[DFT (r2SCAN)] orthorhombic Zn2OCl2 [Fddd], +0.5% uniaxial strain along [001]: energy relative to the unstrained cell = 0.157 meV/atom, uniaxial stress, positive in tension = 0.480 GPa
[HISS] triclinic Zr8OsRu [P-1], +1.6% uniaxial strain along [001]: density of states within about 0.2 eV of the Fermi level = 0.887 states/eV per atom
[r²SCAN+rVV10] tetragonal Ba2CoO2Cl2 [I4/mmm], on the lattice of Sr2CoO2Cl2: net magnetic moment = 0.39 μB/atom
[DFT (PBEsol)] Fe6CoSi [P4/mmm], +1% biaxial strain in the (110) plane: strain normal to the (110) plane = -1.221 %
[HSE12] trigonal In5GaP3Sb3 [P3m1], on the lattice of In5GaAs3Sb3: theoretical band gap = 0.00 eV
[r²SCAN+rVV10] tetragonal Fe5Sn [P4/mmm]: net magnetic moment = 2.21 μB/atom
[DFT (PBEsol)] monoclinic CrWCo10 [Cm] (remark: doubtful): volume = 10.7 Å³/atom
[PBEsol+SOC] KIrF6 [R-3m]: largest spin moment on one atom = 0.598 μB, largest orbital moment on one atom, in size = 0.205 μB
[MACE-MPA-0 (machine-learned potential)] CaMg3La2Ni4 [C222]: lowest optical phonon at the zone centre (negative if imaginary) = 55.38 cm⁻¹
[GAM] rhombohedral Hg3Zn2Te5 [R3m]: theoretical band gap = 0.00 eV
[r²SCAN+D3(BJ)] monoclinic C14H8O2 [P2_1/c], at 1 GPa: theoretical band gap = 2.18 eV
[hybrid DFT (HSE06)] rhombohedral Sr2TaZrO6 [R-3]: density of states within about 0.2 eV of the Fermi level = 0.189 states/eV per atom
[DD-r²SCANH] cubic RbKZnTe [F-43m]: theoretical smallest direct gap = 2.717 eV
[DFT (PBEsol)] tetragonal LuNb2Al4 [I4/mmm], +1% biaxial strain in the (001) plane: density of states within about 0.2 eV of the Fermi level = 0.516 states/eV per atom, energy relative to the unstrained cell = 2.944 meV/atom, mean in-plane stress, positive in tension = 2.385 GPa
[vdW-DF3-opt1] MgCdHg2Se4 [P3m1] (remark: doubtful: it includes the strain energy of another functional's geometry): formation energy = -0.52 eV/atom
[PET-OMat-S (machine-learned potential)] Bi2Te3 [Fdd2], +1% biaxial strain in the (100) plane (remark: doubtful: it relaxed to a cell whose proportions differ from the given one's by over 8%): volume = 39.6 Å³/atom; vs expt.: unstrained Bi2Te3 (R-3m): volume 33.95 Å³/atom (diffraction)
[DFT (r2SCAN)] tetragonal ZnCdTeSe [P4/mmm]: formation energy = -0.40 eV/atom
[MACE-MPA-0 (machine-learned potential)] hexagonal SrZnOTe [P6_3mc]: lowest optical phonon at the zone centre (negative if imaginary) = 33.66 cm⁻¹
[PBEsol+SOC] tetragonal MnSn2 [I4/mmm] (remark: not the ground state): density of states within about 0.2 eV of the Fermi level = 0.817 states/eV per atom, largest spin moment on one atom = 3.281 μB, largest orbital moment on one atom, in size = 0.049 μB; vs expt.: MnSn2 (tetragonal, I4/mcm): ordered moment 2.33 μB (for Mn, 4.2 K)
[MACE-MPA-0 (machine-learned potential)] monoclinic Tl2BiO5 [C2/c]: lowest optical phonon at the zone centre (negative if imaginary) = 43.36 cm⁻¹
[DFT (r2SCAN)] α-B2O3 (remark: doubtful): hole mass (harmonic mean over directions) = 3.396 m_e
[PET-OMAD-S (machine-learned potential)] rhombohedral Mg3Y4Sn [R-3m]: formation energy = -0.31 eV/atom
[vdW-DF-C09] Ag2TiBr6 [R-3] (remark: doubtful): mean electron effective mass = 1.33 m_e
[MACE-MPA-0 (machine-learned potential)] triclinic Mg2As2O7 [P-1]: volume = 12.4 Å³/atom; vs expt.: Mg2As2O7 (C2/m): volume 11.77 Å³/atom (diffraction)